compound & space group & case & method & remark & result & lab value \\
\hline
LaRu$_{3}$Si$_{2}$ & No. 191 & -1.5% uniaxial strain along [0001] & PBE & - & volume per atom 17 Å³/atom & unstrained LaRu3Si2 (P63/m): volume = 16.55 Å³/atom (diffraction) \\
ordered Ge$_{0.5}$Si$_{2.5}$N$_{4}$ & No. 166 & - & AM05 & doubtful & directionally averaged hole effective mass (harmonic mean) 0.996 m0 & - \\
NaMoO$_{3}$ & No. 167 & +1% biaxial strain in the (0001) plane, other dimensions held & LDA & doubtful: the cell may not be fully relaxed & average DOS within approximately ±0.2 eV of the Fermi level 0.206 states/eV per atom; E(ε) − E(0) 3.598 meV/atom; half-trace of the in-plane stress tensor (compression negative) 1.258 GPa & - \\
CdSnO$_{2}$ & No. 99 & - & r²SCAN+D3(BJ) & - & calculated band gap 0.6 eV & - \\
InAl$_{2}$AsP$_{2}$ & No. 8 & - & PET-MAD-S 1.6 (machine-learned potential) & - & formation energy per atom -0.6 eV per atom & - \\
S & Pbam & -1% uniaxial strain along [001] & PBE+D3(BJ) & - & cell parameter along the c axis 2.501 angstrom; density 2.603 g/cm3; mean nearest-neighbour distance 2.007 angstrom; shortest S–X distance (X in the first shell) 2.007 angstrom; maximum distance from S to its first-shell neighbors 2.007 angstrom; mean transverse normal strain 0.087 % & unstrained S (octahedral (orthorhombic), Fddd): density = 2.07 g/cm³ (273 K) \\
Ba$_{3}$ZrTi$_{2}$O$_{9}$ & No. 25 & +2% uniaxial strain along [001] & PET-OMAD-S (machine-learned potential) & - & volume per atom 14 Å³/atom & - \\
Pb2ZrSnO6 & P4/mmm & - & SevenNet-0 (machine-learned potential) & without LO-TO splitting & highest-frequency Γ mode without LO–TO splitting 717 cm⁻¹ & - \\
ZrTa$_{2}$Mo$_{3}$C$_{6}$ & No. 10 & +0.8% biaxial strain in the (001) plane & PBEsol & - & maximum distance from C to its first-shell neighbors 2.287 angstrom; relative change in the (001) interplanar spacing -0.618 % & - \\
wurtzite GaP & - & - & LDA & - & effective mass of electrons 0.17 m0 & GaP (zincblende, F-43m): electron mass = 0.35 m_e \\
NiPd$_{5}$Ge$_{2}$Si & No. 6 & - & PBE & - & formation energy per atom -0.5 eV per atom & - \\
BaMgHfTiO$_{6}$ & No. 216 & - & GW (G₀W₀@PBE) & - & calculated minimum direct band gap 2.283 eV & - \\
ordered In$_{0.75}$Ga$_{0.25}$Se & No. 156 & -1% uniaxial strain along [1-100] & PBE+D3(BJ) & - & volume per atom 28 Å³/atom & - \\
CoPt$_{3}$Ge$_{4}$ & No. 6 & -1.6% biaxial strain in the (010) plane & PBE & - & calculated band gap 0.0 eV & - \\
KNbS$_{3}$ & No. 160 & - & MACE-MPA-0+D3(BJ) (machine-learned potential) & without LO-TO splitting & highest-frequency Γ mode without LO–TO splitting 373 cm⁻¹ & - \\
In$_{3}$Al$_{2}$GaSe$_{6}$ & - & two-dimensional structure, +1.5% biaxial strain in its plane & PBEsol & - & calculated minimum direct band gap 1.704 eV & - \\